Computed values

At the DFT-r2SCAN level, Cu2CdSnTe3S (Cm) shows a lattice thermal conductivity along the most conductive direction at 300 K (BTE, r2SCAN) of 4.38 W/m·K.
At the r2SCAN+rVV10 level, the (100) facet of beta-Ti3Au (Pm-3n, cubic) shows an E_surf of 2.38 J m⁻².
According to r2SCAN+rVV10 with the gap of HSE06, with independent particles, rhombohedral Ge3SiTe4 (R3m, rhombohedral) has a thin-film extinction coefficient (k) at λ = 248 nm of 2.43 and an index of refraction of the film at 248 nm of 0.96.
At the HSE06+D3 level, rhombohedral Bi4Te5S (R-3m, rhombohedral) shows a theoretical E_g^dir of 0.48 eV, a crystal density of 8.10 g/cc and an energy relative to competing phases of 1 meV per atom.
According to DFT-r2SCAN, rhombohedral Fe6Ga (R-3m, rhombohedral) has a crystal density of 8.06 g/cc, an energy relative to competing phases of 5 meV per atom, a cohesive energy of 4.48 eV atom⁻¹ and a density of states at the Fermi level of 0.44 per eV per atom.
According to r2SCAN+rVV10, zinc-blende cadmium sulfide has a theoretical E_g of 1.51 eV. Experimentally, CdS (F-43m) has a band gap of 2.5 eV.
According to r2SCANh, In2AlP3 (I-4m2) has a theoretical E_g^dir of 2.30 eV, a bandgap calculated with spin–orbit coupling (SOC) of 2.27 eV, a crystal density of 4.08 g/cc and an energy relative to competing phases of 16 meV per atom.
At the r2SCAN's bands fitted to HSE06's (without spin-orbit coupling) level, ZrCuSiAs-type LaZnAsO (temperature: 300, bands: hse06, carriers: electrons, doping: 19) shows a HSE06 band gap of the band structure used of 1.32 eV.
According to DFT-r2SCAN, hexagonal Ba3Ga2Al3 (P63/mmc, hexagonal) has a r2SCAN logarithmically averaged phonon energy ħω_log of 11.6 meV, an intrinsic London penetration depth calculated with r²SCAN of 93 nm, a clean-limit coherence length (r2SCAN) of 177 nm, a relative width of the superconducting gap distribution on the Fermi surface (r2SCAN functional) of 22 % and a λ_ep⟨(ħω)²⟩ with the r²SCAN functional of 160 meV².
At the DFT-HSE06 level, monoclinic HfGe2O6 (C2/c, monoclinic) shows a theoretical E_g of 5.92 eV.
At the r2SCAN+rVV10 level, CsAgZrTe3 (Cmcm) shows an incompressibility of 29 GPa.
At the DFT-r2SCAN level, the (100) surface of BiNiSe (P213) shows an E_surf of 0.49 J m⁻².
According to DFT-r2SCAN, cubic VPd6Al (Fm-3m, cubic) has a volume per atom of 14.5 Å³/atom.
According to isotropic Eliashberg theory in r2SCAN, orthorhombic Sc5As4S (Immm, orthorhombic) has an isotropic Migdal–Eliashberg critical temperature of 0.0 K.
According to DFT-r2SCAN, the (210) facet of tetragonal Hf2CuSi2 (P4/mbm, tetragonal) has an E_surf of 1.90 J m⁻².
According to DFT-r2SCAN, monoclinic Li4Ca3Si2N6 (C2/m, monoclinic) has a volume per atom of 11.1 Å³/atom.
According to Boltzmann equation in PET-MAD, on a structure that the potential relaxed and DFT didn't, tetradymite-type Sb2Te2Se (temperature: 300) has an off-diagonal fraction κ_OD/κ_L at 300 K (phonon Boltzmann transport, MLFF) of 11.99 %, a 4-phonon scattering normalised by total scattering for heat-transporting modes at 300 K (phonon Boltzmann equation, MLFF) of 10.4 %, a phonon mean free path at 50% cumulative lattice thermal conductivity at 300 K (BTE, machine-learning potential) of 23.1 nm, a MLIP lattice thermal conductivity in the a direction at 300 K from the phonon BTE of 2.22 W/m·K, a κ_L along b at 300 K (BTE, MLIP) of 2.22 W/m·K and a κ_L along c at 300 K (MLIP-BTE) of 0.54 W/m·K.
According to DFT-HSE06, monoclinic SnAsN3 (P21, monoclinic) has a theoretical E_g of 2.87 eV.
At the r2SCAN+rVV10 level, orthorhombic HfNb2Mo (Immm, orthorhombic) shows an incompressibility of 171 GPa.
According to DFT-r2SCAN, the (010) surface of In2Ga3As3S3 (Pmm2) has an E_surf of 0.51 J m⁻².
According to Boltzmann transport with scattering in proportion to the density of states (r2SCAN's bands fitted to HSE06's, with spin-orbit coupling), ilmenite-type CuVO3 (R-3, rhombohedral) (temperature: 300, bands: hse06, doping: 19) has a Seebeck coefficient at 300 K and an electron concentration of 10¹⁹ cm⁻³ (scattering rate proportional to the DOS) of -480 μV/K and a S (p = 10¹⁹ cm⁻³, T = 300 K, 1/τ ∝ DOS) of 559 μV/K.
At the r2SCAN+rVV10 level, the (100) surface of AgInSiS4 (I-4) shows an E_surf of 0.57 J m⁻².
At the DFT-r2SCAN level, the (123) facet of tetragonal Sr2MnRuO6 (I4/m, tetragonal) shows an E_surf of 1.41 J m⁻².
At the rev-vdW-DF2 level, TiTe3 (P21/m) shows a magnetic moment of 0.00 μB per atom.